Calculated properties

formula  symmetry  system  functional  remark  result  observed
Ti3W2Al11  P4mm, no. 99  -  PET-MAD-S 1.6 (machine-learned potential)  -  single-crystal elastic constant C44 88.77 GPa; Poisson's ratio (Voigt–Reuss–Hill average) 0.290  -
HfSnSi2O8  Pm, no. 6  (001) in-plane biaxial strain of +3%  PBEsol  -  longest Si–neighbour distance in the first coordination sphere 1.960 angstrom; (001) out-of-plane strain -3.192 %  -
elpasolite Cs2NaLaCl6  -  -  WC  -  average volume per atom 33 Å3/atom  -
La2O2Te  I4/mmm, no. 139  -  PBEsol  -  average volume per atom 22 Å3/atom  volume 22.26 Å³/atom (diffraction)
HfZrTa2Se8  P2/m  -  r2SCAN+rVV10  -  N(E) within ~0.4 eV of E_F 0.332 states/eV per atom  -
Li2ScVRh4  R-3m, no. 166  -  PBEsol  doubtful: it includes the strain energy of another functional's geometry  enthalpy of formation -0.4 eV/atom  -
Gd3Co6Sn5  Immm, no. 71  -  PBE+U  -  unit-cell edge length a 4.321 angstrom; b 9.759 angstrom; unit-cell edge length c 12.45 angstrom  -
ZrSiN2O  Cc, no. 9  -  SevenNet-0+D3(BJ) (machine-learned potential)  -  compression modulus 116 GPa  -
Si2O3H2  R-3, no. 148  under uniaxial strain of +2.4% in the [0001] direction, other dimensions fixed  rev-vdW-DF2  -  calculated energy band gap 6.2 eV  -
Ti3PtGe4  Pm  -  PBEsol  -  enthalpy of formation -0.5 eV/atom  -
PtNi3GeSi3  Pm, no. 6  (001) in-plane biaxial strain of -0.8%  r2SCAN  -  calculated energy band gap 0.0 eV  -
Ni2AuSn  Fm-3m  -  PBE  -  enthalpy of formation -0.1 eV/atom  -